First-principles data

V2PtS4Se2 in P3m1, #156 | r2SCAN+rVV10 | net moment 0.23 μB per atom
YAg5 in F-43m | r²SCAN | bulk modulus 94 GPa
Y6Ge3SeS2 in C2/m | r²SCAN | energy of formation -1.69 eV per atom
ZnLaSn in I4/mmm | MS-PBEl (remark: doubtful: it includes the strain energy of another functional's geometry) | energy of formation -0.57 eV per atom
In2Al2N3As in Cm, #8 | HSE | volume 15.5 Å³ per atom
SiSe2 in I-42d, #122 | HSE06+D3(BJ) | volume 24.1 Å³ per atom [expt.: SiSe2 (Ibam): volume = 28.25 Å³/atom (diffraction)]
Ca2BN2Cl in R-3m, #166 | GGA-PBEsol (remark: without LO-TO splitting) | top optical phonon 1762 cm⁻¹
RbTlGeCl5Br in Imm2 | PET-OMAD-S (machine-learned potential) | volume 26.8 Å³ per atom
CaAl2P2 in R-3m | HLE17 | hole mass (harmonic mean over directions) 0.295 m_e
Tl2Ga2AlSb5 in R3m, #160 | GGA-PBEsol | lowest optical phonon at the zone centre (negative if imaginary) 19.89 cm⁻¹
SrCr2C2 in I4/mmm, -1% biaxial strain in the (001) plane | HSE | net moment 0.97 μB per atom
IrPtSi2 in Pmc21, #26 | HSE | volume 14.5 Å³ per atom
BaSr2Mg2As4 in C2/m | PET-OMat-S (machine-learned potential) | bulk modulus 42 GPa
NbRuIrCo in Pmmm, at 6 GPa | HISS | lowest optical phonon at the zone centre (negative if imaginary) 167.2 cm⁻¹
Ta3In in P4/mmm, #123 | PET-OMAD-S (machine-learned potential) | bulk modulus 160 GPa
PbCd2S3 in Imm2 | N12 | computed band gap 2.03 eV
NaLi2O3 in R32, #155 | r2SCAN+D3(BJ)-ATM | volume 9.9 Å³ per atom
In5SnBi2SbTe in P1, #1 | r2SCAN+D3(BJ)-ATM | energy of mixing from In5SnSb3Te and In5SnBi3Te in the P1 structure 0.708 meV/atom
SrTiO3 in R-3 | GGA-PBEsol | mean electronic relative permittivity 4.681 | long-wavelength refractive index (mean over directions) 2.163 | birefringence (extraordinary less ordinary index) -0.214 [expt.: SrTiO3 (Pm-3m): electronic permittivity = 6.2 (from n squared), refractive index = 2.49 (average index, visible); SrTiO3 (phase not stated): size of the birefringence = 0.001 (single crystal, 99% 18O-substituted, ferroelectric, approximate low-temperature maximum, zero field, rotating analyzer)]
NbO in Pm-3m, +1% uniaxial strain along [111], other dimensions held | LDA | density of states within about 0.2 eV of the Fermi level 0.401 states/eV per atom | energy relative to the unstrained cell 1.453 meV/atom | uniaxial stress, positive in tension 4.148 GPa
TaWGeSi3 in P4mm, #99, +0.8% equibiaxial strain in (100) | r²SCAN | lattice constant c 8.130 Å | density 9.967 g/cm³ | mean distance to the nearest neighbour 2.650 Å | shortest distance from Ta to its first shell of neighbours 2.669 Å | longest distance from Ta to its first shell of neighbours 2.759 Å | strain normal to the (100) plane -0.611 %
Ag2ZnPbSe4 in I-4, #82 | PET-OMAD-S (machine-learned potential) | bulk modulus 51 GPa
LaInS2 in R-3m, #166 | GGA-PBEsol | static permittivity 29.3
YSc4InN6 in P3m1 | GGA-PBEsol (remark: without LO-TO splitting) | top optical phonon 620 cm⁻¹